First-principles data

| Compound | Space group | System | Functional | Remark | Result | measured |
|---|---|---|---|---|---|---|
| CaAl2Si2O8 | P21 | - | HSE06 | - | calculated Eg (direct) 6.63 eV | - |
| CaMgOsH6 | F-43m | - | r2SCAN | without LO-TO splitting | top zone-centre optical mode 2044 cm-1 | - |
| RbSr3BiO6 | R-3c | - | r2SCAN | - | mean atomic volume 16.5 Å³/atom | - |
| Li3Se | P6_3/m | - | r2SCAN | - | volumetric mass density 2.42 g cm⁻³; energy above the convex hull of competing phases 104 meV/atom; energy of cohesion 2.78 eV atom⁻¹; DOS at the Fermi level 0.09 per eV per atom | - |
| SrMgHg2 | Fm-3m | wavelength: 633, thickness: 10 | PBEsol, for the best-conducting or the mean polarisation | - | lowest plasmon excitation energy (polarization-averaged or polarized along the best-conducting direction) 6.87 eV | - |
| PrPO4 (praseodymium phosphate) | I4_1/a | spin polarization neglected | r2SCAN+rVV10 | - | ΔHf -3.25 eV atom⁻¹ | PrPO4 (P21/c): formation enthalpy = -1983 kJ/mol, or -3.426 eV/atom (powder, 298 K, oxide melt solution calorimetry) |
| α-tellurium dioxide | P4_12_12 | - | r2SCAN | - | ε_inf 5.11 | electronic permittivity = 5.38 (alpha, tetragonal paratellurite, single crystal, along c, 300 K, FT-IR reflectance) |
| CsAu (cesium auride) | Pnma | - | an independent-particle absorption spectrum (r2SCAN+rVV10, shifted to HSE06's gap) | - | optical absorption edge taken at α = 1 μm⁻¹ 1.12 eV; IPA optical dielectric constant 8.36; polarization anisotropy of the absorption onset 0.62 eV; calculated blueshift of the optical absorption onset from the electronic band gap 0.27 eV | - |